Simulation summary

W4NbSi3C8 (space group P3m1) by MS-B86bl => atomic volume 12.1 Å³ per atom
α-zirconium (space group P63/mmc) by LDA => atomic volume 21.8 Å³ per atom; vs lab value: volume 23.28 Å³/atom (diffraction)